DFT results

HgPt6Fe (space group P4/mmm) / SevenNet-l3i5 (machine-learned potential) / atomic volume: 15.7 Å^3/atom
ZnPt3Sb2 (space group Cmcm) / MACE-MPA-0 (machine-learned potential) / atomic volume: 19.8 Å^3/atom
sulfur dioxide (space group Aea2) / HSE06+D3 / atomic volume: 19.0 Å^3/atom [observed: volume = 18.45 Å³/atom (143 K, diffraction)]
Ag (space group I4/mmm) / SevenNet-l3i5 (machine-learned potential) / atomic volume: 18.2 Å^3/atom [observed: Ag (Fm-3m): volume = 17.06 Å³/atom (diffraction)]
Ga3NiLa (space group I4mm) / PBEsol / atomic volume: 18.3 Å^3/atom
Ti3Au3Zn3Al2Ga (space group P-1), P-1 order with 67% unlike pairs / PET-OMAD-S (machine-learned potential) / atomic volume: 15.3 Å^3/atom
GaZr4Si (space group I422), at 6 GPa / HSE06 / atomic volume: 18.9 Å^3/atom
InPd2Ti (space group P4/mmm) / PBEsol / atomic volume: 16.4 Å^3/atom
Na4SrAs2 (space group R-3m) / r2SCAN / atomic volume: 25.4 Å^3/atom
Ga2CoHf (space group Cmcm) / vdW-DF2 / atomic volume: 16.3 Å^3/atom [observed: Ga2CoHf (I4mm): volume = 15.17 Å³/atom (diffraction)]
C2H2BClF3N (space group P-1), at 1.5 GPa / r²SCAN+D3(BJ)-ATM / atomic volume: 11.2 Å^3/atom [observed: C2H2BClF3N (P-1) at ambient pressure: volume = 12.98 Å³/atom (173 K, diffraction)]
hexagonal WC (space group P-6m2), +3% uniaxial strain along [11-20] / r2SCAN / atomic volume: 10.6 Å^3/atom [observed: unstrained WC (P-6m2): volume = 10.38 Å³/atom (diffraction)]
Pt5CuP (space group P4/mmm), +2.4% uniaxial strain along [100] / PET-MAD-S 1.6 (machine-learned potential) / atomic volume: 14.9 Å^3/atom
SnCa2N2 (space group C2/m) / r2SCAN / atomic volume: 16.7 Å^3/atom
Pt2Ti4Si3Ge (space group Amm2) / PBEsol / atomic volume: 14.7 Å^3/atom
HfFe2Al (space group P4/mmm), P4/mmm order with 33% unlike pairs / PET-OMat-S (machine-learned potential) / atomic volume: 13.7 Å^3/atom
NpB2C (space group R-3m) / PBEsol / atomic volume: 10.7 Å^3/atom
Cu5Ni (space group Cmmm), at 10 GPa / MEAM (force field) / atomic volume: 11.0 Å^3/atom
Ga3AlAs3Sb (space group R3m), -2.4% biaxial strain in the (0001) plane / N12 / atomic volume: 23.1 Å^3/atom
SiH3BrClF (space group Pnma) / r²SCAN+rVV10 / atomic volume: 17.7 Å^3/atom
C6H11AuCl2S3 (space group P212121), +2% uniaxial strain along [001] / PET-OMat-S+D3(BJ) (machine-learned potential) / atomic volume: 12.2 Å^3/atom [observed: unstrained C6H11AuCl2S3 (P212121): volume = 12.50 Å³/atom (173 K, diffraction)]
Ti2Pd2GaSb (space group Fdd2) / r2SCAN / atomic volume: 18.6 Å^3/atom
CdClI (space group P2/m) / r²SCAN+D3(BJ) / atomic volume: 30.5 Å^3/atom
Au2SrBaSi2 (space group P-6m2) / PET-OMAD-S (machine-learned potential) / atomic volume: 24.8 Å^3/atom
AgBSe2 (space group I-42d) / HSE06 / atomic volume: 19.0 Å^3/atom
Zn2HgCdS3Se (space group Cm) / r²SCAN+rVV10 / atomic volume: 23.0 Å^3/atom
YbTlF3 (space group Pm-3m) / MS1 / atomic volume: 16.9 Å^3/atom
Sn2SeS3 (space group Pmc21) / PET-OMat-S (machine-learned potential) / atomic volume: 23.9 Å^3/atom
xenon difluoride (space group I4/mmm) / SevenNet-0+D3(BJ) (machine-learned potential) / atomic volume: 22.5 Å^3/atom
magnesium hexafluorogermanate (space group P-31c) / PET-MAD-S 1.6 (machine-learned potential) / atomic volume: 11.3 Å^3/atom
SnCo2 (space group P63/mmc) / PET-OMat-S (machine-learned potential) / atomic volume: 13.9 Å^3/atom [observed: volume = 12.62 Å³/atom (diffraction)]
PdY (space group Pnma) / PBEsol (remark: doubtful) / atomic volume: 21.5 Å^3/atom